## Ge2N2O (space group Imm2)
HLE17 results
theoretical bandgap: 3.10 eV

## trigonal DyNi2O6 (space group P-31m, no. 162)
PBEsol+U results
remark: doubtful: the gap is so narrow that the bands may be inverted
CBM effective mass: 7.23 m_e

## orthorhombic ordered HgPbTe1.5Se0.5 (space group Fmm2, no. 42)
LDA results
theoretical bandgap: 0.00 eV

## orthorhombic CoMo3 (space group Immm, no. 71), +0.5% uniaxial deformation along [001]
LDA results
net magnetization: 0.27 μ_B/atom

## tetragonal ScTi2InC (space group P4/mmm, no. 123)
PBEsol results
mean atomic volume: 15.8 Å³/atom

## Ru2GaAl (space group Fm-3m)
PBEsol results
mean atomic volume: 13.3 Å³/atom

## orthorhombic InAl5P6 (space group C222, no. 21)
LDA results
mean atomic volume: 20.8 Å³/atom

## MgGa2SnN4 (space group I-42m)
HSE12s results
C13: 140.6 GPa
C33: 251.2 GPa
C44: 132.9 GPa
Voigt-Reuss-Hill Poisson ratio ν_VRH: 0.278
longitudinal acoustic velocity (polycrystalline average): 7.200 km s⁻¹
speed of sound (shear waves, polycrystal): 3.992 km s⁻¹

## monoclinic K4InI3Br2 (space group C2/m, no. 12), +1% uniaxial deformation along [010]
SevenNet-l3i5+D3(BJ) (machine-learned potential) results
mean atomic volume: 40.0 Å³/atom

## orthorhombic CsBrF2 (space group Pnnm, no. 58)
HSE06 results
theoretical bandgap: 5.17 eV

## monoclinic Sn4Ge2Si3C3 (space group Cm, no. 8)
HSE06 results
mean atomic volume: 19.5 Å³/atom

## wurtzite InAs (space group P63mc, no. 186), +0.8% uniaxial deformation along [0001]
SCAN0 results
mean atomic volume: 27.7 Å³/atom
measured: unstrained InAs (F-43m): volume 27.79 Å³/atom (diffraction)

## cubic MgTaRuIr (space group F-43m, no. 216)
LDA results
isotropic shear modulus μ (Hill approximation): 126.7 GPa
Young's modulus E in the Hill approximation: 324.7 GPa
C11: 409.5 GPa
C12: 166.7 GPa
C44: 130.3 GPa
Voigt-Reuss-Hill Poisson ratio ν_VRH: 0.281

## TiNbPd2 (space group P4/mmm)
HSE06 results
theoretical bandgap: 0.00 eV

## AlB2-type HfB2 (space group P6/mmm, no. 191), -1% uniaxial deformation along [1-100]
r2SCAN results
average Poisson strain: 0.153 %

## rhombohedral B2Al3P3Sb2 (space group R3m, no. 160)
PET-OMAD-S (machine-learned potential) results
mean atomic volume: 19.4 Å³/atom

## KRbZnSe2 (space group Ima2)
N12 results
isotropic shear modulus μ (Hill approximation): 9.81 GPa
Young's modulus E in the Hill approximation: 25.33 GPa
maximum zone-centre vibrational frequency of the computational cell: 214.4 1/cm
Voigt-Reuss-Hill Poisson ratio ν_VRH: 0.291
longitudinal acoustic velocity (polycrystalline average): 2.977 km s⁻¹
speed of sound (shear waves, polycrystal): 1.615 km s⁻¹

## tetragonal TiGeO4 (space group I-4m2, no. 119), superlattice, 1/1 stacking
PET-MAD-S 1.6 (machine-learned potential) results
orientation-averaged phonon thermal conductivity at 300 K: 19.01 W m-1 K-1
phonon thermal conductivity κph in the plane normal to c at 300 K: 21.23 W m-1 K-1
lattice thermal conductivity parallel to c (300 K): 14.57 W m-1 K-1
Tr(κL)/3 at 300 K with zero isotopic mass variance: 19.28 W m-1 K-1

## PbCdSnS3 (space group P3m1)
vdW-DF3-opt1 results
remark: doubtful
CBM effective mass: 0.25 m_e

## orthorhombic BeCdZn3Se5 (space group Imm2, no. 44)
PBEsol results
orientationally averaged effective hole mass (harmonic average): 0.259 m_e
isotropic shear modulus μ (Hill approximation): 27.57 GPa
Young's modulus E in the Hill approximation: 72.40 GPa
Voigt-Reuss-Hill Poisson ratio ν_VRH: 0.313
longitudinal acoustic velocity (polycrystalline average): 4.364 km s⁻¹

## tetragonal Ba4ZnAl (space group P4/mmm, no. 123)
HSE06 results
remark: doubtful
density of states within about 0.2 eV of the Fermi energy: 0.560 states/eV per atom

## hexagonal Hf4Al3 (space group P6/mmm, no. 191)
optB88-vdW results
mean atomic volume: 19.1 Å³/atom

## tetragonal InGe2NbO8 (space group I-4m2, no. 119)
PET-OMat-S (machine-learned potential) results
bulk modulus B: 187 GPa

## D022 TiAl3
HISS results
mean atomic volume: 15.5 Å³/atom